{"formula": "InGaZnO4", "sg": "R3m", "case": "at 2.5 GPa", "lab value": "InGaZnO4 (R-3m) at ambient pressure: band gap = 3.5 eV (single crystal)", "xc": "evGW0@PBEsol", "calculated band gap [eV]": 3.3}
{"formula": "tetragonal NbVF6", "sg": "No. 139", "case": "+0.5% uniaxial strain along [110]", "xc": "LDA", "magnetic moment per atom [μ_B/atom]": 0.0}
{"formula": "rhombohedral GaAlP2", "sg": "No. 160", "xc": "MS2", "ΔE relative to P-4m2 [meV/atom]": -0.30}
{"formula": "tetragonal Al2PSb", "sg": "No. 122", "xc": "PET-OMAD-S+D3(BJ) (machine-learned potential)", "average volume per atom [Å³/atom]": 24}
{"formula": "orthorhombic In3AlNSb3", "sg": "No. 38", "case": "+4.5% shear strain between [010] and [001]", "xc": "PET-OMAD-S (machine-learned potential)", "remark": "without LO-TO splitting", "maximum zone-center phonon frequency (no LO-TO splitting) [cm^-1]": 448}
{"formula": "tetragonal zinc indium telluride (ZnIn2Te4)", "sg": "No. 111", "xc": "PBEsol", "remark": "doubtful", "static k value": 14}
{"formula": "half-Heusler ZrPtSn", "case": "-3% uniaxial strain along [001]", "xc": "BEEF-vdW", "min. optical phonon freq. at Γ (imag. as negative) [cm^-1]": 159.3}
{"formula": "rhombohedral CdSiF6", "sg": "No. 148", "case": "+2% biaxial strain in the (10-10) plane", "xc": "LDA", "average volume per atom [Å³/atom]": 12}
{"formula": "3R-tungsten disulfide", "sg": "No. 160", "case": "+2.4% uniaxial strain along [11-20]", "lab value": "unstrained WS2 (R3m): volume = 17.74 Å³/atom (diffraction)", "xc": "r2SCAN+D3(BJ)", "average volume per atom [Å³/atom]": 18}
{"formula": "monoclinic C2H3AgClN", "sg": "No. 11", "xc": "HSE06+D3(BJ)", "min. optical phonon freq. at Γ (imag. as negative) [cm^-1]": 21.62}
{"formula": "monoclinic SnSi3Ge3C", "sg": "No. 8", "xc": "HISS", "mixing energy relative to SnSi6C and SnGe6C in the Cm structure [meV/atom]": 29.87}
{"formula": "hexagonal Nb5C2N3", "sg": "No. 187", "xc": "r2SCAN", "average volume per atom [Å³/atom]": 11}
{"formula": "cubic Be2Zn", "sg": "No. 227", "xc": "HSE06", "formation enthalpy [eV atom⁻¹]": 0.1}
{"formula": "tetragonal NaLiCdTiO4", "sg": "No. 82", "xc": "r2SCAN", "calculated band gap [eV]": 3.4}
{"formula": "hexagonal gallium(III) sulfide", "sg": "No. 169", "case": "+1% biaxial strain in the (11-20) plane", "lab value": "unstrained Ga2S3 (Cc): highest zone-centre phonon = 411 cm⁻¹ (powder, infrared spectroscopy)", "xc": "PBEsol", "remark": "without LO-TO splitting", "maximum zone-center phonon frequency (no LO-TO splitting) [cm^-1]": 393}
{"formula": "YSc3C2S2", "sg": "P3m1", "xc": "HSE06", "remark": "doubtful", "calculated band gap [eV]": 0.4}
{"formula": "Ag4CuNCl2", "sg": "Immm", "xc": "PBEsol", "average volume per atom [Å³/atom]": 19}
{"formula": "cubic TiAuGa", "sg": "No. 216", "xc": "PBEsol", "bulk modulus B [GPa]": 134}
{"formula": "Ti3Sn", "sg": "Pm-3m", "case": "+1.6% biaxial strain in the (001) plane, other dimensions held", "xc": "HSE06", "electronic DOS in a window of about ±0.2 eV centered on the Fermi energy [states/eV per atom]": 0.801, "⟨v_F⟩ [10⁵ m/s]": 2.481, "energy difference ΔE with respect to the unstrained lattice [meV/atom]": 7.210, "mean biaxial stress (tension positive) [GPa]": 3.914}
{"formula": "Zr3TiN4O2", "sg": "Amm2", "xc": "AM05", "remark": "doubtful", "electron effective mass [m_0]": 0.33}
{"formula": "trigonal Fe2Ga3", "sg": "No. 164", "xc": "HSEsol", "electronic DOS in a window of about ±0.2 eV centered on the Fermi energy [states/eV per atom]": 0.175, "DOS spin polarization near E_F [%]": -5.20, "largest atomic spin magnetic moment [Bohr magnetons]": 2.763}
{"formula": "triclinic calcium pyrovanadate (Ca2V2O7)", "sg": "No. 2", "case": "+3% uniaxial strain along [010]", "xc": "PBEsol", "energy difference ΔE with respect to the unstrained lattice [meV/atom]": 4.022, "uniaxial stress σ (positive in tension) [GPa]": 3.294}
{"formula": "rhombohedral ScAlN2", "sg": "No. 166", "case": "at 12 GPa", "xc": "PBEsol on HSE06 bands+SOC", "electron mobility in the ab plane at 300 K [cm2/V·s]": 651.4, "300 K hole mobility μ_p, avg. over crystal directions [cm2/V·s]": 427.2, "μ_h (⊥ c, 300 K) [cm2/V·s]": 249.8, "c-axis hole mobility at 300 K [cm2/V·s]": 782.1}
{"formula": "monoclinic Zn2Ga2Sn2Sb5As", "sg": "No. 5", "xc": "GAM", "formation enthalpy [eV atom⁻¹]": 0.0}